DFT results

| Crystal | Symmetry | Functional | R2SCAN gap with the coupling [eV] | measured |
|---|---|---|---|---|
| CrCu$_{2}$Se$_{4}$ | I$\bar{4}$2m | r2SCAN + spin-orbit coupling | 0.21 | - |
| silicon dioxide (SiO$_{2}$) | Imma | r2SCAN + spin-orbit coupling | 6.19 | SiO2 (quartz, P3121): band gap = 9.0 eV (approximate) |
| PdNa$_{2}$S$_{8}$O$_{26}$ | P2$_{1}$/c | r2SCAN + spin-orbit coupling | 2.16 | - |
| Na3RhH4 | Cmcm | r2SCAN + spin-orbit coupling | 0.94 | - |
| tetragonal CeMgPa2O8 (cerium magnesium protactinium oxide) | I-4m2 | r2SCAN + spin-orbit coupling | 2.23 | - |
| B$_{8}$O | Pm | r2SCAN + spin-orbit coupling | 2.19 | - |
| GaSr$_{6}$N$_{5}$ | P6$_{3}$/mcm | r2SCAN + spin-orbit coupling | 0.52 | - |
| cubic Fr2AgBiCl6 (francium silver bismuth chloride) | Fm-3m | r2SCAN + spin-orbit coupling | 1.74 | - |
| SnBi$_{6}$Se$_{10}$ | R$\bar{3}$m | r2SCAN + spin-orbit coupling | 0.00 | - |
| Ir$_{2}$TiMg | Fm$\bar{3}$m | r2SCAN + spin-orbit coupling | 0.00 | - |
| NH$_{4}$B$_{6}$PO$_{10}$(OH)$_{4}$·H$_{2}$O | P$\bar{1}$ | r2SCAN + spin-orbit coupling | 6.61 | - |
| Na$_{6}$OTe$_{2}$ | P$\bar{3}$m1 | r2SCAN + spin-orbit coupling | 1.91 | - |
| RbReO2F4 | P-421m | r2SCAN + spin-orbit coupling | 3.70 | - |
| C$_{8}$H$_{24}$O$_{12}$Si$_{8}$ | R$\bar{3}$ | r2SCAN + spin-orbit coupling | 6.31 | - |
| C5H5CuIN3O2 | P21/c | r2SCAN + spin-orbit coupling | 0.38 | - |
| NaC$_{3}$H$_{2}$O$_{3}$N$_{3}$·H$_{2}$O | P$\bar{1}$ | r2SCAN + spin-orbit coupling | 5.17 | optical gap = 5.06 eV (powder, UV/Vis absorption edge) |